Formula  Symmetry  Case  measured  Theory  Remark  Result
CsBrF2  R-3m  -  -  GGA-PBEsol  -  C11 19.20 GPa; C12 11.88 GPa; C13 11.08 GPa; C33 15.14 GPa; C44 -1.00 GPa
Au4InSb3  Cmmm  +1.5% isotropic strain within the (010) plane  -  BEEF-vdW  -  volume per atom 25.2 A^3/atom
HfCoSi  Pnma  applied [001]–[100] shear of +5.4%  -  optB88-vdW  -  density of electronic states g(E) within roughly 0.4 eV on either side of the Fermi level 0.685 states/eV per atom
TaNb2MoW12  Fmmm  external pressure of 4 GPa  -  r2SCAN meta-GGA  -  density of electronic states g(E) within roughly 0.4 eV on either side of the Fermi level 0.397 states/eV per atom
TiFeIr6  P-6m2  -  -  r2SCAN meta-GGA  not the ground state  C13 183.8 GPa; C33 566.0 GPa; C44 121.1 GPa; highest spin moment of any atom 3.083 μ_B; Hill-averaged Poisson ratio 0.285; vL (polycrystal) 5.255 km s⁻¹
MgScAu  P-62m  -  -  r2SCAN+SOC  -  density of electronic states g(E) within roughly 0.2 eV on either side of the Fermi level 0.789 states/eV per atom
Ag2AsOF5  Imm2  -2% isotropic strain within the (001) plane  -  GGA-PBEsol  -  volume per atom 16.8 A^3/atom
calcite-type AlBO3  R-3c  -  volume = 7.91 Å³/atom (diffraction)  PET-OMAD-S (machine-learned potential)  -  volume per atom 7.9 A^3/atom
ZrIrNiSn  R3m  -  -  DFT-LDA  -  density of electronic states g(E) within roughly 0.2 eV on either side of the Fermi level 0.760 states/eV per atom; average Fermi velocity 3.110 10⁵ m/s
Na2TaVS4  P-6m2  -  -  HSE06 hybrid DFT  -  optical absorption threshold at 10 per micron 1.907 eV; reflectivity at 589 nm 36.39 %; optical constant n at 589 nm 3.865; optical extinction coefficient at a wavelength of 589 nm 0.798; optical constant n at 193 nm 2.359; optical extinction coefficient at a wavelength of 193 nm 1.843
MgZnGa  P6_3/mmc  -  -  GGA-PBEsol  -  bulk modulus B0 61 GPa
CaPtP6  C2/m  -  -  GGA-PBEsol  without LO-TO splitting  highest-frequency Γ mode without LO–TO splitting 484 1/cm
NbZn2Al  P4/mmm  -  -  r2SCAN meta-GGA  -  volume per atom 15.0 A^3/atom
InGaAl4Se6  Cm  applied [010]–[001] shear of +1.12%  -  HSE06+D3  -  calculated energy gap 2.40 eV
Mn13Co2  C2/m  -  -  GGA-PBEsol  doubtful  ΔHf -0.01 eV atom⁻¹
Co2Ru2GeSi  P4mm  -  -  r2SCAN meta-GGA  doubtful  volume per atom 13.8 A^3/atom
AlBN2  P2_1/m  -  -  vdW-DF-C09  doubtful: it includes the strain energy of another functional's geometry  ΔHf -0.11 eV atom⁻¹
Sr2CrReO6  Fm-3m  -  Sr2CrReO6 (Fm-3m): band gap = 0.21 eV (film, optical absorption and electrical transport)  GGA-PBEsol  doubtful  calculated energy gap 0.00 eV
Mo3SiC  Cmcm  -  -  rVV10  doubtful: it includes the strain energy of another functional's geometry  ΔHf -0.13 eV atom⁻¹
CuAlSnSe4  Imma  -  -  WC  -  ΔHf -0.51 eV atom⁻¹
Sc5P4S  I4/mmm  external pressure of 6 GPa  -  r2SCAN+rVV10  -  volume per atom 17.5 A^3/atom
Sn3CdS4  P-43m  -  -  GW (G0W0 from HSE06)  -  optical absorption threshold at 10 per micron 1.993 eV; reflectivity at 589 nm 28.01 %; optical constant n at 589 nm 3.155; optical extinction coefficient at a wavelength of 589 nm 0.515; optical constant n at 193 nm 1.728; optical extinction coefficient at a wavelength of 193 nm 2.171
zirconium trisulfide  P2_1/m  under uniaxial strain of -1.5% in the [001] direction  -  r2SCAN+D3(BJ)  -  electron band mass 0.85 m₀
Mo3SSe5  Cm  +1.5% biaxial (001) strain at constant perpendicular cell length  -  HSE06+D3(BJ)  -  calculated minimum direct band gap 1.845 eV
MnRhCoAl  P-42m  -  -  GGA-PBEsol  -  density of electronic states g(E) within roughly 0.4 eV on either side of the Fermi level 0.570 states/eV per atom; DOS spin polarization near EF 67.65 %; G_VRH 102.1 GPa; Hill-averaged Young's modulus 263.4 GPa; maximum zone-centre vibrational frequency of the computational cell 378.2 1/cm; highest spin moment of any atom 3.096 μ_B
VAu  P4/mmm  -  -  GGA-PBEsol  -  density of electronic states g(E) within roughly 0.2 eV on either side of the Fermi level 1.245 states/eV per atom; average Fermi velocity 3.452 10⁵ m/s; G_VRH 76.62 GPa; Hill-averaged Young's modulus 204.1 GPa; C11 313.7 GPa; C12 111.8 GPa
Mn2SnGe  I4mm  +2% isotropic strain within the (001) plane  -  r2SCAN-L  -  calculated energy gap 0.00 eV
Zr4N3  Cmmm  -  -  PET-MAD-S 1.6 (machine-learned potential)  -  volume per atom 14.0 A^3/atom
AgCuAl2S4  I-42m  +1.5% biaxial (001) strain at constant perpendicular cell length  -  MS1  -  calculated energy gap 1.72 eV
Tc3Si2Te6  P-31c  -  -  r2SCAN meta-GGA  doubtful: a missing or small moment may come from starting with too little spin, or none  ΔHf 0.05 eV atom⁻¹
MnCo2Pd9  P4/mmm  in the unit cell of MnCo2Ni9  -  HSE06 hybrid DFT  -  magnetic moment per atom 0.97 Bohr magnetons per atom
Ge5Se7  C2/m  under uniaxial strain of +1% in the [100] direction  -  GGA-PBEsol  -  strain energy per atom 0.260 meV atom⁻¹; stress along the uniaxial loading direction (positive for tension) 0.430 GPa